DFT results

zinc-blende CdS by rev-vdW-DF2 -> compression modulus 57 GPa [experiment: CdS (P63mc): bulk modulus 62 GPa]
YbAgGe (P-62m) by RPBE -> compression modulus 58 GPa
Ca2Fe2O5 (Pnma) by HSEsol -> compression modulus 146 GPa
NaClO₃ (P2₁3) by PET-OMat, Reuss's bound at 300 K, on a structure that the potential relaxed and DFT didn't -> compression modulus 17 GPa [experiment: bulk modulus 26 GPa (single crystal, 298 K, from single-crystal elastic constants)]
CsCl-type CsBr by r2SCAN+D4 -> compression modulus 16 GPa [experiment: bulk modulus 15.6 GPa (cubic, single crystal, 298 K, from single-crystal elastic constants)]
huanzalaite (MgWO₄), r2SCAN-optimized structure by AFQMC, under hydrostatic pressure (remark: in a supercell of 12 atoms, carried to the infinite crystal by the RPA) -> compression modulus 142 GPa [experiment: bulk modulus 160 GPa (wolframite, powder, high-pressure x-ray diffraction)]
fluorite ThO₂ by BLYP -> compression modulus 176 GPa [experiment: bulk modulus 198 GPa (high-pressure experiment)]
orthorhombic CoP by BEEF-vdW -> compression modulus 185 GPa
hcp Zn (P63/mmc) by HSE06, Reuss's bound, as under hydrostatic pressure -> compression modulus 58 GPa [experiment: bulk modulus 69.4 GPa (hcp, polycrystal, 293 K)]
CsCl-type TiCo by r2SCAN0 -> compression modulus 152 GPa [experiment: bulk modulus 154 GPa]
chalcopyrite ZnSnP₂ (I4̄2d) by PET-OMAD, Reuss's bound at 300 K, on a structure that the potential relaxed and DFT didn't -> compression modulus 68 GPa [experiment: bulk modulus 69.4 GPa (chalcopyrite, 298 K)]
K2Ca(CO3)2 (R-3m) by revPBE -> compression modulus 27 GPa [experiment: bulk modulus 48.8 GPa (single crystal, 298 K, single-crystal synchrotron XRD in helium to 6 GPa)]
cubic KNbO₃ by optB88-vdW -> compression modulus 183 GPa [experiment: KNbO3 (perovskite, Amm2): bulk modulus 138 GPa]
B1 RbF by r2SCAN+D4 -> compression modulus 31 GPa [experiment: bulk modulus 26.7 GPa (ultrasonic)]
rock-salt CaSe (Fm-3m) by B3LYP -> compression modulus 48 GPa [experiment: bulk modulus 49 GPa (rock-salt)]
zircon-type LuPO₄ (I4₁/amd) by revPBE, Reuss's bound, as under hydrostatic pressure -> compression modulus 120 GPa [experiment: bulk modulus 184 GPa (powder, high-pressure X-ray diffraction)]
1T-TiSe2 (P-3m1) by r2SCAN -> compression modulus 27 GPa
ZB GaAs by r2SCAN -> compression modulus 72 GPa [experiment: bulk modulus 75 GPa (cubic)]
EuMnO3 (Pnma) by r2SCAN+U, Reuss's bound at 300 K -> compression modulus 167 GPa [experiment: bulk modulus 170 GPa (orthorhombic perovskite, 300 K, synchrotron powder XRD in diamond anvil cell)]
diaspore (AlO(OH)) by vdW-DF3-opt2 -> compression modulus 156 GPa [experiment: bulk modulus 145.3 GPa (ultrasonics by Haussühl)]
orthorhombic BeSiN₂ (Pna2₁) by PBEsol, Reuss's bound at 300 K, on the crystal relaxed again in that -> compression modulus 220 GPa
magnesium indium sulfide MgIn₂S₄ (Imma) by optB88-vdW -> compression modulus 68 GPa
PtAs2 (Pa-3) by RPBE -> compression modulus 127 GPa [experiment: bulk modulus 224 GPa (cubic pyrite, powder, synchrotron X-ray diffraction in diamond anvil cell)]
orthorhombic Bi₂S₃ by r2SCAN -> compression modulus 28 GPa [experiment: bulk modulus 36.6 GPa (pressure-volume equation of state)]
diopside (CaMgSi₂O₆) (C2/c) by vdW-DF2 -> compression modulus 103 GPa [experiment: bulk modulus 108 GPa (diopside)]
CaF2 (Fm-3m) by r2SCAN -> compression modulus 90 GPa [experiment: bulk modulus 86.3 GPa (fluorite, 298 K, adiabatic, from single-crystal constants)]
cerium rhodium arsenide CeRhAs (Pnma) by BLYP, Reuss's bound, as under hydrostatic pressure -> compression modulus 78 GPa [experiment: bulk modulus 70 GPa (250 K, synchrotron powder XRD in a diamond anvil cell to 2.5 GPa)]
V2GeC (P63/mmc) by BLYP -> compression modulus 157 GPa [experiment: bulk modulus 165 GPa (MAX phase)]
hcp Mg (P63/mmc) by vdW-DF-cx -> compression modulus 35 GPa [experiment: bulk modulus 35.6 GPa (experimental value quoted from the AIP Handbook)]
B2 MgAg (Pm-3m) by HSE06+D3 -> compression modulus 78 GPa [experiment: bulk modulus 66.2 GPa (single crystal, 250 K, adiabatic)]
Ta (Im-3m) by revPBE+D3 -> compression modulus 210 GPa [experiment: bulk modulus 192 GPa (bcc, Vinet fit, Ar pressure medium, high-pressure XRD)]
cubic Laves phase LaAl₂ by SCAN -> compression modulus 70 GPa [experiment: bulk modulus 69 GPa]